First-principles data

AlAu2 (Pnma, No. 62) was studied in r2SCAN, where its formation energy equals -0.32 eV per atom. Measurements on AlAu2 (phase not stated) find a formation enthalpy of -25 kcal/mol (298 K).

FeNa4SbO6 (C2, No. 5) was studied in r2SCAN+U, where its hole mass (at 6° from the normal to the bc plane) equals 11 m_e, its hole mass (along b) equals 12 m_e and its hole mass (at 6° from c) equals 23 m_e.

Ni4SrAs2 (Cmmm, No. 65) was studied in r2SCAN, where its quadrupole coupling size (As) equals 47.5 MHz and its highest NQR line (As) equals 23.8 MHz.

Within r2SCAN shifted to the HSE06 gap, AlCa3Na3P4 (P63mc, No. 186) is found to have a computed onset above band gap of 0.33 eV, an onset of direct absorption at 10 per μm of 3.06 eV, a direct absorption at 589 nm of 0.65 per μm and an efficiency of an ideal solar cell 0.5 μm thick by direct absorption of 15.9 %.

Within r2SCAN+rVV10, Sr3Ce2UAs6 (C2/m) is found to have a formation energy of -1.45 eV per atom.

AlInP2Se8 (P222, No. 16) was studied in r2SCAN+rVV10, where its quadrupole coupling size (Al) equals 3.93 MHz and its highest NQR line (Al) equals 1.10 MHz.

Within r2SCAN, Sr2GaSbO6 (Fm-3m) is found to have an electron effective mass of 0.24 electron masses.

Within r2SCAN, Ho2DyRb3O6 (C2/m, No. 12) is found to have an electrons per atom (filled shells, O 2p) of 5.1 and a band centre from the valence band top (filled shells, O 2p) of -1.07 eV.

Fe5Si (C2/m, No. 12) was studied in r2SCAN, where its resistivity times mean free path along worst axis equals 14.5 ×10⁻¹⁶ Ω m² and its spin polarisation of current equals 72 %.

Within r2SCAN, Ga5Pd3Sr2 (Ibam, No. 72) is found to have a mean Bader basin volume (Sr) of 18.4 Å³, a mean Bader basin volume (Pd) of 23.0 Å³ and a mean Bader basin volume (Ga) of 18.7 Å³.

Sc2ZrFe9 (R-3m) was studied in r2SCAN, where its plasma frequency equals 3.24 eV, its rms Fermi velocity equals 3.21 ×10⁵ m/s, its resistivity times mean free path equals 17.2 ×10⁻¹⁶ Ω m², its lowest plasma frequency equals 2.73 eV, its highest plasma frequency equals 3.47 eV and its resistivity times mean free path along best axis equals 15.1 ×10⁻¹⁶ Ω m².

Bi2RhBa (Cmcm, No. 63) was studied in r2SCAN+rVV10, where its colour CIELAB (L*) equals 74, its colour CIELAB (a*) equals -1, its colour CIELAB (b*) equals 8 and its colour CIELAB (C*) equals 8.

Zr2CoPdCu2In2 (P-4m2) was studied in r2SCAN, where its quadrupole coupling size (Co) equals 2.76 MHz, its highest NQR line (Co) equals 0.576 MHz, its field gradient Vzz (Pd) equals -0.72 ×10²¹ V/m², its field gradient's asymmetry (Pd) equals 0.79, its quadrupole coupling size (Pd) equals 11.5 MHz and its highest NQR line (Pd) equals 3.15 MHz.

Ga2Co15Sm2 (R-3m, No. 166) was studied in r2SCAN (remark: 4f moments left out), where its log moment slope with log volume equals 0.68 and its hydrostatic bulk modulus equals 157 GPa.

CoNa6S4 (P63mc, No. 186) was studied in r2SCAN, where its volume equals 21.2 Å³ per atom. In the lab, CoNa6S4 (P63mc) shows a volume of 21.49 Å³/atom (diffraction).

Mg6AgAu (P-6m2) was studied in r2SCAN, where its mean Bader basin volume (Mg) equals 8.4 Å³, its mean Bader basin volume (Ag) equals 52.3 Å³ and its mean Bader basin volume (Au) equals 52.1 Å³.

Within r2SCAN, Sc2ZrN2 (Immm) is found to have a plasma frequency of 4.03 eV, a rms Fermi velocity of 4.14 ×10⁵ m/s, a resistivity times mean free path of 13.8 ×10⁻¹⁶ Ω m², a lowest plasma frequency of 2.32 eV, a highest plasma frequency of 5.03 eV and a resistivity times mean free path along best axis of 9.88 ×10⁻¹⁶ Ω m².

Within r2SCAN, La4Pt5Au2 (P2/m) is found to have a colour CIELAB (L*) of 69, a colour CIELAB (a*) of 1, a colour CIELAB (b*) of -2 and a colour CIELAB (C*) of 3.

Within r2SCAN+rVV10, Bi2Cu2Ba (P4/nmm, No. 129) is found to have an interband ε2 (0.5 eV) of 50, an interband ε2 (0.75 eV) of 27, an interband ε2 (1 eV) of 15, an interband ε2 (1.25 eV) of 7.9, an interband ε2 (1.5 eV) of 5.7 and an interband ε2 (2 eV) of 16.

Al3Cu2FeTi3 (P-62m, No. 189) was studied in r2SCAN, where its unscreened plasma energy of free electrons equals 2.77 eV, its least unscreened plasma energy over polarisations equals 2.46 eV, its lowest plasmon equals 16.11 eV, its plasmonic quality −ε1/ε2 at 633 nm equals 0.12, its sunlight absorbed by an opaque piece equals 43 % and its daylight through a 10 nm film equals 22 %.

Sn2Mn6CN (P4/mmm, No. 123) was studied in r2SCAN, where its bulk modulus equals 99 GPa.

BeCuCsS2 (Cmme, No. 67) was studied in r2SCAN, where its formation energy equals -1.02 eV per atom.

CaPtAgAl5 (Imm2) was studied in r2SCAN, where its plasma frequency equals 5.21 eV, its rms Fermi velocity equals 8.77 ×10⁵ m/s, its resistivity times mean free path equals 16.5 ×10⁻¹⁶ Ω m², its lowest plasma frequency equals 4.99 eV, its highest plasma frequency equals 5.61 eV and its resistivity times mean free path along best axis equals 14.3 ×10⁻¹⁶ Ω m².

Within r2SCAN, Sc3Cu (Immm) is found to have a states at the Fermi level of 0.92 per eV per atom.